We ran PET-OMat-S (machine-learned potential) on Hf5Cr (space group Cmmm, #65) (remark: without LO-TO splitting) and found that its maximum zone-center phonon frequency (no LO-TO splitting) is 218 cm^-1.

When Mg4RhCu (space group I422) is calculated with r²SCAN, the atomic volume is 17.9 Å3/atom.

We ran PBEsol+SOC on VSnS2Te2 (space group P3m1) and found that its density of states within about 0.2 eV of the Fermi energy is 0.396 states/eV per atom, its maximum local spin moment is 0.990 μB and its magnitude of the largest atomic orbital magnetic moment is 0.011 μB.

We ran HSE on Cd4SSe3 (space group Pmn21) (at 3 GPa) and found that its atomic volume is 26.7 Å3/atom.

We ran LDA on RbK2P (space group Fm-3m, #225) and found that its atomic volume is 29.0 Å3/atom.

When MgHgZn2Se4 (space group P-4m2, #115) (-4.5% isotropic strain within the (001) plane) is calculated with WC, the frequency of the lowest Γ-point optical mode (negative values denote imaginary frequencies) is 12.70 cm^-1.

In the lab, unstrained Sc2O3 (Ia-3) shows an electronic permittivity of 4 (square of refractive index) and a refractive index of 1.91. We ran r²SCAN on B-type Sc2O3 (space group C2/m) (+1.5% uniaxial strain along [001]) and found that its frequency of the lowest Γ-point optical mode (negative values denote imaginary frequencies) is 117.0 cm^-1, its ε∞ (isotropic average) is 4.630 and its mean long-wavelength refractive index is 2.152.

When PtAu2Cu9 (space group P-3m1, #164) is calculated with r²SCAN (remark: without LO-TO splitting), the maximum zone-center phonon frequency (no LO-TO splitting) is 227 cm^-1.

When Cs2KMoBrF5 (space group I4mm, #107) (+3% isotropic strain within the (001) plane) is calculated with M08-HX, the net magnetic moment μ is 0.30 μB per atom.

We ran MACE-MPA-0 (machine-learned potential) on EuAg2GaGe (space group I4mm) and found that its formation energy from the elements is -0.37 eV per atom.

When KLiSe (space group P4/nmm, #129) (at 1.5 GPa) is calculated with GGA-PBEsol (remark: without LO-TO splitting), the maximum zone-center phonon frequency (no LO-TO splitting) is 390 cm^-1.

We ran r2SCAN+D4 on KNa3O2 (space group P-4m2) and found that its harmonic mean of the directional hole effective masses is 4.337 m0.

We ran optB88-vdW on SrMg7O8 (space group P3m1, #156) and found that its formation energy from the elements is -2.91 eV per atom.

We ran r²SCAN on NiAg2In (space group I4/mmm, #139) and found that its formation energy from the elements is 0.07 eV per atom.

When LiCaSb (space group P4/nmm, #129) is calculated with PET-MAD-S 1.6 (machine-learned potential), the atomic volume is 25.1 Å3/atom.

We ran MS-B86bl on Cu2ZrSTe2 (space group C2/m) and found that its computed smallest direct gap is 0.463 eV.

When HfNbRuZn (space group I4/mmm, #139) (+3.38% shear deformation between [001] and [110]) is calculated with WC, the density of states within about 0.2 eV of the Fermi energy is 0.803 states/eV per atom.

When Au2Se (space group P-3m1, #164) is calculated with GGA-PBEsol, the atomic volume is 19.5 Å3/atom.

We ran GGA-PBEsol on InGa3Al2Sb6 (space group C222) (remark: without LO-TO splitting) and found that its maximum zone-center phonon frequency (no LO-TO splitting) is 307 cm^-1.

When Ba2ZrTiN4 (space group I-4, #82) is calculated with optB88-vdW, the atomic volume is 18.7 Å3/atom.

When CaRuCdH6 (space group Cm) is calculated with r²SCAN, the computed smallest direct gap is 3.087 eV.

When Mg3Ir2PdIn3 (space group P-62m) is calculated with r²SCAN, the atomic volume is 17.7 Å3/atom.

When Bi4TeSO12 (space group C222, #21) is calculated with rMS-RPBEl, the formation energy from the elements is -0.99 eV per atom.

We ran SevenNet-l3i5 (machine-learned potential) on HfTiNbAu (space group P4mm) (remark: doubtful: it relaxed to a cell whose proportions differ from the given one's by over 8%) and found that its G_VRH is 24.09 GPa, its VRH-averaged elastic modulus E is 68.35 GPa, its elastic stiffness coefficient c11 is 167.6 GPa, its elastic stiffness coefficient c12 is 123.7 GPa, its elastic stiffness coefficient c13 is 134.0 GPa and its elastic stiffness coefficient c33 is 142.9 GPa.

When KGaAsH (space group P3m1, #156) is calculated with r²SCAN, the average electron effective mass is 0.10 m0.

We ran PET-OMat-S+D3(BJ) (machine-learned potential) on Cu2Ga2STe3 (space group C2, #5) and found that its atomic volume is 24.5 Å3/atom.

When NaGaO2 (Pna21) is measured, the volume is 13.12 Å³/atom (diffraction). When NaGaO2 (space group R-3m, #166) is calculated with SevenNet-0 (machine-learned potential), the atomic volume is 12.7 Å3/atom.

When C4SiGe5 (space group Cm, #8) is calculated with r²SCAN, the frequency of the lowest Γ-point optical mode (negative values denote imaginary frequencies) is 106.0 cm^-1.

When Ba2IrO4 (space group I4/mmm, #139) (uniaxial strain ∥ [110]: -1%) is calculated with TM, the density of states within about 0.2 eV of the Fermi energy is 0.535 states/eV per atom, the strain energy is 0.896 meV per atom and the uniaxial stress (tension positive) is -1.699 GPa.

We ran GGA-PBEsol on Hf3ZrC (space group Pm-3m, #221) and found that its frequency of the lowest Γ-point optical mode (negative values denote imaginary frequencies) is 89.32 cm^-1.

When Li4AuBr5 (space group R3m) is calculated with vdW-DF-cx, the harmonic mean of the directional hole effective masses is 1.174 m0.

We ran HISS+SOC on In3Ga3SbAs5 (space group Pmm2, #25) and found that its atomic volume is 26.0 Å3/atom.